Computed values

HSE run on AlGaB2Sb4 in Pmm2, (001)-plane biaxial strain: +3%, cell clamped out of plane finished: computed direct band gap = 0.453 eV, elastic strain energy = 21.07 meV atom⁻¹, half-trace of the in-plane stress tensor (compression negative) = 4.529 GPa
rVV10 run on TaVTiS6 in P3m1 finished: density = 4.552 g/cm³, ⟨d_NN⟩ = 2.442 Å, a = 3.384 Å, c = 17.37 Å, average V-site bond length (6 nearest neighbors) = 2.403 Å
BLYP+SOC run on Ru2MoW3 in P4/mmm finished: electronic DOS in a window of about ±0.2 eV centered on the Fermi energy = 1.181 states/eV per atom
GGA-PBEsol run on In6AgBa in P4/mmm finished: elastic constant C44 = 22.89 GPa, isotropic Poisson ratio (VRH) = 0.309, longitudinal sound velocity v_l (polycrystalline) = 3.192 km s⁻¹, transverse sound velocity v_t of the polycrystalline aggregate = 1.678 km s⁻¹, elastic-constant Debye temperature T_D = 186.4 K
GGA-PBEsol run on TiAl3-type InPd3, (110)-plane biaxial strain: +2%, cell clamped out of plane finished: electronic DOS in a window of about ±0.2 eV centered on the Fermi energy = 0.466 states/eV per atom, mean Fermi speed = 5.731 10⁵ m/s, elastic strain energy = 13.92 meV atom⁻¹, half-trace of the in-plane stress tensor (compression negative) = 6.736 GPa
PET-OMAD-S (machine-learned potential) run on TiAgB in Cmcm finished: wavenumber of the lowest-lying optical phonon at the Brillouin zone centre (negative if imaginary) = 145.4 cm^-1
optB88-vdW run on rhombohedral lanthanum cobalt oxide (remark: doubtful: it includes the strain energy of another functional's geometry) finished: heat of formation = -2.6 eV/atom; vs lab value: formation enthalpy -1232 kJ/mol (powder, 298.15 K, acid solution calorimetry)
r²SCAN+D3(BJ)-ATM run on RbSiH2 in C2 finished: static dielectric constant ε_0 = 5
r²SCAN run on In2AlAsSb2 in P3m1, -1% biaxial strain in the (0001) plane finished: elastic strain energy = 2.090 meV atom⁻¹, half-trace of the in-plane stress tensor (compression negative) = -1.099 GPa
HSE run on GaAuSeS in C2 finished: computed energy band gap = 2.5 eV
MACE-MPA-0 (machine-learned potential) run on WH (tungsten monohydride) in P63/mmc, -1.5% equibiaxial strain in (0001) finished: cell volume per atom = 9 Å³/atom
r²SCAN run on Al5NiY3 in P-62m finished: heat of formation = -0.6 eV/atom
r²SCAN run on GeS2 in Pna21 finished: wavenumber of the lowest-lying optical phonon at the Brillouin zone centre (negative if imaginary) = 69.53 cm^-1, average ε_∞ = 5.467, orientationally averaged refractive index in the long-wavelength limit = 2.338; vs lab value: GeS2 (amorphous): refractive index 2.1635 (at 532 nm)
GFN1-xTB (tight binding) run on zinc-blende gallium(III) nitride in F-43m finished: cell volume per atom = 13 Å³/atom; vs lab value: GaN (P63mc): volume 11.52 Å³/atom (diffraction)
optB88-vdW run on CaLiP in P-62m finished: cell volume per atom = 19 Å³/atom
PET-OMAD-S (machine-learned potential) run on YLi3P2 in P-3m1 finished: G_H = 51.64 GPa, isotropic Young's modulus in the Voigt–Reuss–Hill (VRH) scheme = 121.9 GPa, elastic constant C11 = 142.0 GPa, elastic constant C12 = 28.20 GPa, elastic constant C13 = 24.69 GPa, elastic constant C33 = 132.7 GPa